Compound, Space group, System, Functional, Remark, Result, experimental value
orthorhombic Sc2AgGa3, #25, -, GGA-PBEsol, -, elastic Debye temperature 380.3 K, -
monoclinic Li2PtO3, #12, +0.75% axial strain in the [100] direction, r²SCAN, -, calculated band gap 2.4 eV, unstrained Li2PtO3 (C2/m): band gap = 2.3 eV (UV-visible reflectance)
rhombohedral Ta4Cr, #166, cell parameters taken from V4Cr, HSE, -, density of states within about 0.2 eV of the Fermi level 0.578 states/eV per atom, -
orthorhombic ordered Mg0.5Zn0.5Se, #31, cell parameters taken from MgCdSe2, r²SCAN, without LO-TO splitting, highest zone-center phonon 260 cm⁻¹, -